Simulation summary

| crystal | symmetry | functional | θ_Debye [K] | expt. |
|---|---|---|---|---|
| In4Se3 | Pnnm | HSE06+D3 | 204 | Debye temperature = 198 K (from elastic constants, ultrasonic pulse-echo) |